Simulation summary

Formula, Space group, Case, Method, Result, lab value
BiSnSe3, P21/m, -, r2SCAN+rVV10, elastic stiffness C46 5.3 GPa, -
Gd2Co7-type La2Co7, -, -, r2SCAN, density of electronic states at εF 0.90 per eV per atom, -
Zr2Ga2Al, Fdd2, -, r2SCAN, shortest Ga–Al bond length 2.54 Å; shortest Zr–Ga bond length 2.83 Å, -
Au2SbTe, R-3m, 121Sb Mössbauer spectrum, r2SCAN, antimony isomer shift referenced to InSb -1.92 mm/s; quadrupole coupling eQV_zz at the Sb site 1.34 mm/s; electric field gradient Vzz at Sb -3.05 ×10²¹ V/m²; EFG asymmetry parameter η at the Sb site 0.00, -
V3Cr, R-3m, -, r2SCAN, V 3d electron count per atom (filled states) 4.0; EF-referenced center of mass of the occupied V 3d partial DOS -1.47 eV; Cr 3d electron count per atom (filled states) 5.2; EF-referenced center of mass of the occupied Cr 3d partial DOS -1.75 eV, -
RbAu2In2, C2/m, -, r2SCAN, In 5p electron count per atom (filled states) 2.1; EF-referenced center of mass of the occupied In 5p partial DOS -2.75 eV, -
Na3ZnIn3Cl8, R-3m, -, HSE06, calculated E_gap 3.06 eV, -
K3NaSe2, Ibam, -, r2SCAN+rVV10 shifted to the HSE06 gap, n∞ 1.89; optical dielectric constant 3.58; refractive index at a wavelength of 589 nm 1.99; birefringence in the long-wavelength limit 0.018; Δn(589 nm) 0.019; Abbe number (νd) 11, -
LaAuN, I4/mmm, -, r2SCAN, shear modulus G 18.8 GPa; elastic modulus 52.7 GPa; Poisson ratio 0.40; D_calc 9.31 g/cm3; bulk modulus (K) 88.1 GPa; universal anisotropy factor AU 33, -
Ti3PtZn2, P4mm, -, r2SCAN, average QTAIM charge of Ti 0.92 e; average QTAIM charge of Pt -1.43 e; average QTAIM charge of Zn -0.67 e, -
Cs2UO2Cl4 (cesium uranyl chloride), C2/m, -, r2SCAN shifted to the HSE06 gap+SOC, RI at 589 nm (45° from the c axis) 1.73; principal refractive index at 589 nm (33° from a) 1.75; b-axis refractive index at 589 nm 1.76, "refractive index = 1.674 (at 589 nm, middle principal value)"
CsSbF4, Pbam, -, r2SCAN, atomic volume 20.0 Å³/atom, volume = 20.03 Å³/atom (diffraction)